Calculated properties

When MgCdZn2O4 (Amm2) is calculated with DFT (PBE), the lattice parameter along the a axis is 3.355 angstrom, the length of lattice vector b is 7.994 angstrom, the lattice parameter c is 8.369 angstrom, the volumetric mass density is 4.905 g cm⁻³, the mean nearest-neighbour (NN) spacing is 2.015 angstrom and the minimum first-shell distance around O is 1.994 angstrom.
When InGa5Sc2N8 (P-42m) (+1% uniaxial strain along [001]) is calculated with DFT (PBEsol), the lattice parameter along the a axis is 4.609 angstrom, the lattice parameter c is 9.458 angstrom, the volumetric mass density is 5.500 g cm⁻³, the mean nearest-neighbour (NN) spacing is 1.990 angstrom, the minimum first-shell distance around Ga is 1.963 angstrom and the longest Ga–X distance (X = first-shell neighbor) is 1.970 angstrom.
When dhcp Al (P63/mmc, #194) (initial symmetry P63/mmc) is calculated with DFT-LDA, the lattice parameter along the a axis is 2.816 angstrom, the lattice parameter c is 9.259 angstrom, the volumetric mass density is 2.818 g cm⁻³, the mean nearest-neighbour (NN) spacing is 2.816 angstrom and the smallest separation between any aluminum atom and another atom is 2.816 angstrom. As measured, Al (fcc, Fm-3m) has a density of 2.7 g/cm³.
We ran DFT (PBE) on RuRhAl2 (P4/mmm, #123) (uniaxially strained by +1% along [110]) and found that its lattice parameter along the a axis is 3.013 angstrom, its lattice parameter c is 5.986 angstrom, its volumetric mass density is 7.884 g cm⁻³, its mean nearest-neighbour (NN) spacing is 2.582 angstrom, its minimum first-shell distance around Rh is 2.615 angstrom and its longest Rh–X distance (X = first-shell neighbor) is 2.636 angstrom.
We ran r2SCAN meta-GGA on TiTaNb2N4 (P3m1, #156) ((0001) in-plane biaxial strain of -3%) and found that its lattice parameter along the a axis is 2.869 angstrom, its lattice parameter c is 11.10 angstrom, its volumetric mass density is 9.880 g cm⁻³, its mean nearest-neighbour (NN) spacing is 2.150 angstrom, its minimum first-shell distance around N is 2.118 angstrom and its longest N–X distance (X = first-shell neighbor) is 2.190 angstrom.
When Cd3S2Se (Cm, #8) ((100) in-plane biaxial strain of -0.75%) is calculated with DFT (PBEsol), the lattice parameter along the a axis is 15.57 angstrom, the length of lattice vector b is 4.157 angstrom, the lattice parameter c is 9.884 angstrom, the volumetric mass density is 5.162 g cm⁻³, the mean nearest-neighbour (NN) spacing is 2.539 angstrom and the minimum first-shell distance around Cd is 2.517 angstrom.
We ran DFT (PBE) on WMn22B6 (F-43m) and found that its lattice parameter along the a axis is 10.54 angstrom.
We ran DFT (PBEsol) on TeSe5 (P1, #1) (uniaxially strained by -1% along [001]) and found that its lattice parameter along the a axis is 4.086 angstrom, its length of lattice vector b is 6.649 angstrom, its lattice parameter c is 6.600 angstrom, its volumetric mass density is 5.732 g cm⁻³, its mean nearest-neighbour (NN) spacing is 2.488 angstrom and its minimum first-shell distance around Se is 2.447 angstrom.
When ordered Hf0.4Ti0.6O2 (R-3m, #166) is calculated with DFT (PBE), the lattice parameter along the a axis is 3.518 angstrom, the lattice parameter c is 42.00 angstrom, the volumetric mass density is 7.309 g cm⁻³, the mean nearest-neighbour (NN) spacing is 2.076 angstrom, the minimum first-shell distance around Ti is 2.002 angstrom and the longest Ti–X distance (X = first-shell neighbor) is 2.132 angstrom.
When PdAsSe (Immm, #71) (at p = 5 GPa) is calculated with PBE+D3(BJ), the lattice parameter along the a axis is 3.638 angstrom, the length of lattice vector b is 5.369 angstrom, the lattice parameter c is 10.54 angstrom, the volumetric mass density is 8.403 g cm⁻³, the mean nearest-neighbour (NN) spacing is 2.620 angstrom and the minimum first-shell distance around Pd is 2.607 angstrom. Experimentally, PdAsSe (kalungaite, Pa-3) at ambient pressure has a density of 7.59 g/cm³ (calculated from X-ray cell, natural mineral).
We ran DFT (PBE) on La2Ni5Si4 (Fmmm, #69) and found that its lattice parameter along the a axis is 5.572 angstrom, its length of lattice vector b is 9.786 angstrom and its lattice parameter c is 12.92 angstrom.
We ran DFT (PBEsol) on BaLaCo2O6 (P4/mmm, #123) ((001) in-plane biaxial strain of -1%) and found that its lattice parameter along the a axis is 3.811 angstrom, its lattice parameter c is 7.661 angstrom, its volumetric mass density is 7.313 g cm⁻³, its mean nearest-neighbour (NN) spacing is 2.059 angstrom, its minimum first-shell distance around Ba is 2.695 angstrom and its longest Ba–X distance (X = first-shell neighbor) is 2.803 angstrom. Experiment gives unstrained BaLaCo2O6 (P4/mmm) a = 3.9, c = 7.716 Å (X-ray powder diffraction).
When Ba4HfO6 (R-3c) (+0.5% biaxial strain in the (0001) plane) is calculated with DFT (PBE), the lattice parameter along the a axis is 10.50 angstrom, the lattice parameter c is 12.90 angstrom, the volumetric mass density is 6.659 g cm⁻³, the mean nearest-neighbour (NN) spacing is 2.370 angstrom, the minimum first-shell distance around O is 2.134 angstrom and the longest O–X distance (X = first-shell neighbor) is 2.134 angstrom.
We ran r2SCAN meta-GGA on NbS (P-6m2, #187) and found that its lattice parameter along the a axis is 3.298 angstrom, its lattice parameter c is 3.312 angstrom, its volumetric mass density is 6.653 g cm⁻³, its mean nearest-neighbour (NN) spacing is 2.523 angstrom and its smallest separation between any niobium atom and another atom is 2.523 angstrom. Measurements on it find a = 3.32, c = 3.23 Å (WC type, S-poor, in equilibrium with Nb, X-ray powder diffraction).
When Sn2NF (Pmn21, #31) (uniaxially strained by -2% along [100]) is calculated with rev-vdW-DF2, the lattice parameter along the a axis is 3.410 angstrom, the length of lattice vector b is 9.299 angstrom, the lattice parameter c is 4.707 angstrom, the volumetric mass density is 6.018 g cm⁻³, the mean nearest-neighbour (NN) spacing is 2.244 angstrom and the minimum first-shell distance around F is 2.311 angstrom.
When Tl2CdGeTe4 (I-42m, #121) (uniaxially strained by +2% along [001]) is calculated with DFT (PBEsol), the lattice parameter along the a axis is 8.267 angstrom, the lattice parameter c is 7.115 angstrom, the volumetric mass density is 7.541 g cm⁻³, the mean nearest-neighbour (NN) spacing is 2.860 angstrom, the minimum first-shell distance around Ge is 2.629 angstrom and the longest Ge–X distance (X = first-shell neighbor) is 2.629 angstrom. In experiments on unstrained Tl2CdGeTe4 (I-42m), a = 8.383 Å.
When Gd2Pd2Ge (Fdd2, #43) is calculated with PBE+U, the lattice parameter along the a axis is 9.839 angstrom, the length of lattice vector b is 15.55 angstrom and the lattice parameter c is 5.599 angstrom.
We ran DFT (PBEsol) on ZnN2O6 (Pa-3) (+1.5% uniaxial strain along [111]) and found that its lattice parameter along the a axis is 7.500 angstrom, its volumetric mass density is 2.982 g cm⁻³, its mean nearest-neighbour (NN) spacing is 1.350 angstrom, its minimum first-shell distance around N is 1.254 angstrom, its longest N–X distance (X = first-shell neighbor) is 1.255 angstrom and its average transverse strain is -0.423 %.
When PtPd5Si3 (Amm2) (+1.5% uniaxial strain along [001]) is calculated with DFT (PBE), the lattice parameter along the a axis is 3.556 angstrom, the length of lattice vector b is 11.13 angstrom, the lattice parameter c is 6.625 angstrom, the volumetric mass density is 10.28 g cm⁻³, the mean nearest-neighbour (NN) spacing is 2.475 angstrom and the minimum first-shell distance around Pt is 2.408 angstrom.
When Sr4Fe2O7 (Cmce, #64) is calculated with PBE+U, the lattice parameter along the a axis is 13.07 angstrom, the length of lattice vector b is 5.536 angstrom and the lattice parameter c is 10.69 angstrom.
When BiSbTe3 (Cc, #9) is calculated with DFT (PBE), the lattice parameter along the a axis is 11.64 angstrom, the length of lattice vector b is 8.220 angstrom, the lattice parameter c is 7.833 angstrom, the volumetric mass density is 6.634 g cm⁻³, the mean nearest-neighbour (NN) spacing is 2.939 angstrom and the lattice angle β of the conventional cell is 107.5 deg.
We ran DFT (PBEsol) on Ir5Ni3Ge4 (Pmm2, #25) (at p = 4 GPa) and found that its lattice parameter along the a axis is 3.964 angstrom, its length of lattice vector b is 5.289 angstrom, its lattice parameter c is 7.564 angstrom, its volumetric mass density is 14.95 g cm⁻³, its mean nearest-neighbour (NN) spacing is 2.438 angstrom and its minimum first-shell distance around Ni is 2.305 angstrom.
When Cs3Rb (Fm-3m) (-2% biaxial strain in the (111) plane) is calculated with DFT (PBEsol), the lattice parameter along the a axis is 11.64 angstrom, the volumetric mass density is 2.041 g cm⁻³, the mean nearest-neighbour (NN) spacing is 5.005 angstrom, the minimum first-shell distance around Cs is 5.004 angstrom, the longest Cs–X distance (X = first-shell neighbor) is 5.146 angstrom and the lattice strain perpendicular to the (111) planes is 0.903 %.
When HfZrCN (P-6m2, #187) ((0001) in-plane biaxial strain of -2%) is calculated with DFT (PBE), the lattice parameter along the a axis is 3.158 angstrom, the lattice parameter c is 11.13 angstrom, the volumetric mass density is 10.22 g cm⁻³, the mean nearest-neighbour (NN) spacing is 2.267 angstrom, the minimum first-shell distance around C is 2.246 angstrom and the longest C–X distance (X = first-shell neighbor) is 2.320 angstrom.
We ran DFT (PBE) on SnGe2Te3 (Cm, #8) ((100) in-plane biaxial strain of -3%) and found that its lattice parameter along the a axis is 19.29 angstrom, its length of lattice vector b is 4.188 angstrom, its lattice parameter c is 4.377 angstrom, its volumetric mass density is 6.201 g cm⁻³, its mean nearest-neighbour (NN) spacing is 2.865 angstrom and its minimum first-shell distance around Te is 2.806 angstrom.
We ran r2SCAN meta-GGA on RbC8 (Fddd, #70) and found that its lattice parameter along the a axis is 4.956 angstrom, its length of lattice vector b is 8.584 angstrom, its lattice parameter c is 22.56 angstrom, its volumetric mass density is 2.513 g cm⁻³, its mean nearest-neighbour (NN) spacing is 1.621 angstrom and its minimum first-shell distance around Rb is 3.162 angstrom. In experiments on RbC8 (Fddd), a = 4.94, c = 22.73 Å (KC8 type, on the paper's own axes).
When ZnSiN2 (P3m1, #156) (uniaxially strained by -1.6% along [1-100]) is calculated with DFT (PBEsol), the lattice parameter along the a axis is 3.012 angstrom, the lattice parameter c is 5.222 angstrom, the volumetric mass density is 4.864 g cm⁻³, the mean nearest-neighbour (NN) spacing is 1.774 angstrom, the minimum first-shell distance around Zn is 1.933 angstrom and the longest Zn–X distance (X = first-shell neighbor) is 2.080 angstrom.
When InGaZnO4 (R3m) (-1.5% uniaxial strain along [0001]) is calculated with DFT (PBEsol), the lattice parameter along the a axis is 3.334 angstrom, the lattice parameter c is 25.42 angstrom, the volumetric mass density is 6.391 g cm⁻³, the mean nearest-neighbour (NN) spacing is 1.979 angstrom, the minimum first-shell distance around O is 1.925 angstrom and the longest O–X distance (X = first-shell neighbor) is 2.195 angstrom. When InGaZnO4 (amorphous) is measured, the density is 5.9 g/cm³ (film, X-ray reflectivity).
When monoclinic ZrO2 is calculated with r2SCAN meta-GGA, the lattice parameter along the a axis is 5.156 angstrom, the length of lattice vector b is 5.229 angstrom, the lattice parameter c is 5.332 angstrom, the volumetric mass density is 5.770 g cm⁻³, the mean nearest-neighbour (NN) spacing is 2.089 angstrom and the lattice angle β of the conventional cell is 99.38 deg. Experimentally, it has a = 5.145, b = 5.208 Å (monoclinic (baddeleyite), on the paper's own axes) and a density of 5.69 g/cm³ (baddeleyite).
When ScCoBC (P4mm, #99) is calculated with DFT (PBEsol), the lattice parameter along the a axis is 3.386 angstrom, the lattice parameter c is 7.296 angstrom, the volumetric mass density is 5.030 g cm⁻³ and the mean nearest-neighbour (NN) spacing is 1.825 angstrom.
We ran PBE+U on NaCrV2O6 (Cmm2, #35) and found that its lattice parameter along the a axis is 7.314 angstrom, its length of lattice vector b is 7.694 angstrom and its lattice parameter c is 4.825 angstrom.
We ran DFT (PBE) on Zr3Al3C5 (P63/mmc) (-0.5% uniaxial strain along [1-100]) and found that its lattice parameter along the a axis is 3.345 angstrom, its lattice parameter c is 27.72 angstrom, its volumetric mass density is 5.113 g cm⁻³, its mean nearest-neighbour (NN) spacing is 2.146 angstrom, its minimum first-shell distance around C is 1.933 angstrom and its longest C–X distance (X = first-shell neighbor) is 2.381 angstrom. Experimentally, unstrained Zr3Al3C5 (P63/mmc) has a = 3.347, c = 27.642 Å (powder, X-ray diffraction) and a density of 5.02 g/cm³ (ceramic).